DFT results

1. tetragonal calcium titanium trioxide in I4/mcm, #140: GGA-PBEsol calculated bandgap energy 2.34 eV; vs expt.: CaTiO3 (Pnma): band gap = 3.2 eV (powder, 295 K, UV-vis absorption)
2. TiTaSn4 in I4/mcm, #140, Hf dopant on a Ti site (Hf_Ti), 1-in-4 replacement: r2SCAN+SOC density of electronic states g(E) within roughly 0.4 eV on either side of the Fermi level 0.550 states/eV per atom
3. MgZn5S5Se in R3m, #160, neutral missing S atom (v_S) (site 4 of 5), pure-element reservoirs, 36-atom supercell: HSE ΔE_f 4.12 eV
4. (110) V3Mo2Rh surface in P4/mmm, #123, 6.4 Å thick layer: r²SCAN surface energy γ 2.79 J m⁻²
5. ZrTa2WC4 in R3m: HSE03 density of electronic states g(E) within roughly 0.2 eV on either side of the Fermi level 0.276 states/eV per atom
6. AgCu2Zn3 in P4/mmm, #123: r²SCAN a 2.836 Å, cell parameter along the c axis 10.06 Å
7. Sc4Sb4SeS3 in I4mm, #107: PET-OMAD-S (machine-learned potential) enthalpy of formation -1.12 eV per atom
8. (110) NbCuAl surface in I4mm, #107, 4.1 Å thick layer: r²SCAN density of electronic states g(E) within roughly 0.2 eV on either side of the Fermi level 0.762 states/eV per atom
9. BaCeI4 in C2/c, #15: PBEsol+D3(BJ)-ATM density of electronic states g(E) within roughly 0.4 eV on either side of the Fermi level 1.248 states/eV per atom, spin polarisation near the Fermi level 83.70 %, maximum site-projected spin moment 1.215 μB
10. HfTi2Cr2N5 in R3m, #160, Mo dopant on a Ti site (Mo_Ti) (site 1 of 2), 1-in-8 replacement: GGA-PBEsol energy of substitution 2.90 eV
11. (100) Rb3AuSn4 surface in Pmmn, #59, 14.1 Å thick layer: GGA-PBEsol valence band maximum below the vacuum level 3.14 eV
12. DyAu2Al2 in P4/nmm, #129: GGA-PBEsol enthalpy of formation -0.74 eV per atom
13. (10-10) Fe6Co5Ni surface in P-3m1, #164, 10.3 Å thick layer: LDA workfunction 4.23 eV
14. alpha-Ti in P63/mmc, La substituting for Ti, 1 in 36: HISS density of electronic states g(E) within roughly 0.4 eV on either side of the Fermi level 0.643 states/eV per atom
15. Mg2InN in R-3m, (11-20) surface, 6.4 Å film: GGA-PBEsol surface energy γ 1.18 J m⁻²
16. SrCaNCl in R3m, #160: GGA-PBEsol conduction-band effective mass 0.55 m_e
17. In5Al3As8 in Pm, #6, neutral missing In atom (v_In) (site 2 of 5), 32 atoms per supercell: GGA-PBEsol (remark: doubtful: the moment doesn't fit the electron count, so bands are partly filled on this k-mesh) calculated widest gap in the density of states around E_F 0.293 eV, calculated highest occupied to lowest unoccupied eigenvalue gap 0.000 eV
18. InGa4AlP6 in Pmm2, #25, neutral missing P atom (v_P) (site 1 of 6), 24 atoms per supercell: MS0 calculated widest gap in the density of states around E_F 0.679 eV, calculated highest occupied to lowest unoccupied eigenvalue gap 0.000 eV
19. Pb3S2Se in P21/m, (010) surface, 6.0 Å film: r²SCAN valence band maximum below the vacuum level 4.60 eV
20. MnCo3 in I4/mmm, #139: GGA-PBEsol (remark: doubtful) atomic volume 10.3 Å³/atom
21. KRbAg2O4 in Amm2, #38: WC (remark: doubtful: it includes the strain energy of another functional's geometry) enthalpy of formation -0.71 eV per atom
22. Ba2MgS2Br2 in Fmmm, #69: GGA-PBEsol atomic volume 28.3 Å³/atom
23. Mg4Zn3 in R-3, Li substituting for Mg (next to 8 Mg and 6 Zn), 1 in 16: HSE density of electronic states g(E) within roughly 0.4 eV on either side of the Fermi level 0.266 states/eV per atom
24. (100) Sr2GdO4 surface in Pbam, #55, 9.2 Å thick layer: HSE (remark: doubtful: the cells may be in different spin or electronic states, so their differences needn't come from the stated change) calculated bandgap energy 0.46 eV
25. (001) V4Rh surface in C2/m, #12, 13.1 Å thick layer: PET-MAD-S 1.6 (machine-learned potential) surface energy γ 2.82 J m⁻²
26. Ti4RhBi2 in C2/c, #15, neutral Bi-on-Rh antisite defect (Bi_Rh), pure-element reservoirs, 28-atom supercell: PET-OMAD-S (machine-learned potential) ΔE_f 2.08 eV
27. YAuGa6 in P4/mmm, #123, neutral missing Au atom (v_Au), 32 atoms per supercell: TM density of electronic states g(E) within roughly 0.4 eV on either side of the Fermi level 0.284 states/eV per atom
28. Ca2SiGeO6 in Fm-3m, #225: HSE calculated bandgap energy 4.10 eV
29. Pd6CuAs in C2/m: HSE density of electronic states g(E) within roughly 0.4 eV on either side of the Fermi level 0.409 states/eV per atom
30. Sc3TiNi3Pd in C2/c, #15: GGA-PBEsol mass per unit volume 6.307 g/cc, mean nearest-neighbour distance 2.646 Å, a 6.325 Å, unit-cell edge length b 12.44 Å, cell parameter along the c axis 6.226 Å, β angle of the conventional unit cell 90.50 degrees
31. Ir2Si in Pnma, (010) surface, 8.0 Å film: HSE density of electronic states g(E) within roughly 0.2 eV on either side of the Fermi level 0.563 states/eV per atom
32. (100) InGa2P3 surface in C2/m, #12, 17.9 Å thick layer: MS-B86bl (remark: doubtful: it includes the strain energy of another functional's geometry) surface energy γ 0.69 J m⁻²